Tl2Ga2SSe3 [P3m1] by PBE+D3(BJ) -> volume 26.5 Å³ per atom
AlB3N4 [Imm2], at 3 GPa by GFN1-xTB (tight binding) -> volume 9.9 Å³ per atom
α-quartz germanium oxide [P3₂21], ε_biax = -0.75% in the (11-20) plane by DFT-PBE -> volume 14.2 Å³ per atom [lab value: unstrained GeO2 (P3121): volume = 13.54 Å³/atom (298 K, diffraction)]
TiSi₅C₆ [P3m1] by PET-OMAD-S (machine-learned potential) -> volume 10.8 Å³ per atom
stishovite (silicon dioxide) [P4₂/mnm] by DFT (LDA) -> volume 7.7 Å³ per atom [lab value: volume = 7.79 Å³/atom (diffraction)]
HfSnO₄ [Cmmm], ε_biax = +1% in the (001) plane by DFT-PBEsol -> volume 12.7 Å³ per atom
FeMn3PtNi3 [P-4m2] by PET-OMat-S (machine-learned potential) -> volume 12.3 Å³ per atom
AlB₇N₆P₂ [Pm] by PBE+D3(BJ) -> volume 11.7 Å³ per atom
GaAlP2 [P-4m2], +1.5% uniaxial strain along [100] by SevenNet-0 (machine-learned potential) -> volume 21.0 Å³ per atom
Cs₂AgYCl₆ [Fm-3m], uniaxial [001] strain of +1.5% by PET-MAD-S 1.6 (machine-learned potential) -> volume 31.1 Å³ per atom
VPtTe₄ [P2/m], uniaxial [001] strain of +1.5% by PBE+D3(BJ) -> volume 24.8 Å³ per atom
α′-Ag₃In [Pm-3m], at a pressure of 10 GPa by DFT-PBEsol -> volume 16.4 Å³ per atom [lab value: Ag3In (Pm-3m) at ambient pressure: volume = 17.79 Å³/atom (diffraction)]
ScTiCu₂ [P4/mmm], ε_biax = -1.2% in the (001) plane by DFT-PBEsol -> volume 15.1 Å³ per atom
T2-phase sodium niobium oxide by DFT-r2SCAN -> volume 11.9 Å³ per atom [lab value: NaNbO3 (Pbcm): volume = 11.88 Å³/atom (diffraction)]
NaGa₃Al [P6/mmm] by DFT-r2SCAN -> volume 19.0 Å³ per atom
PtPdNi₂ [P4mm] by EAM (force field) -> volume 12.8 Å³ per atom